Computed values

According to DFT-LDA, GaFrTe2 in P63/mmc, #194 has a ΔEf of -0.43 eV per atom. At the DFT (PBEsol) level, Ga2S3 in I41md, #109 shows a cell volume per atom of 24.0 Å³/atom. Experimentally, Ga2S3 (Cc) has a volume of 21.34 Å³/atom (294 K, diffraction). According to DFT (r2SCAN), Ba2RuZnO6 in Fm-3m (remark: not the ground state) has a magnetic moment of 0.20 μB/atom. At the WC level, AgKPCl6 in C2, #5 (remark: doubtful: it includes the strain energy of another functional's geometry) shows a ΔEf of -0.83 eV per atom.